Simulation summary

| Formula | Symmetry | Case | Method | Remark | Result | expt. |
|---|---|---|---|---|---|---|
| CsRb4I5 | Immm, no. 71 | Te atom occupying an I lattice site (site 1 of 3), 1-in-15 replacement | HSE06 | - | computed max. energy gap near E_F 2.616 eV; computed E_LUMO − E_HOMO 1.330 eV; total spin magnetic moment of the cell 1 μB | - |
| CuSiO3 | Pmma, no. 51 | - | TPSSh | not the ground state; doubtful | computed max. energy gap near E_F 2.272 eV | CuSiO3 (dehydrated dioptase, R-3): band gap 3.52 eV (powder, 300 K, UV-VIS reflectance) |
| LaAgSeTe | R-3m, no. 166 | Bi atom occupying a Se lattice site, 1-in-8 replacement | GW (G0W0@r2SCAN) | - | computed max. energy gap near E_F 0.636 eV | - |
| LaTaO4 | Cmc21, no. 36 | Se atom occupying an O lattice site (site 4 of 4), doped with 12.5% selenium | r²SCAN | - | computed max. energy gap near E_F 2.270 eV; computed E_LUMO − E_HOMO 2.270 eV | - |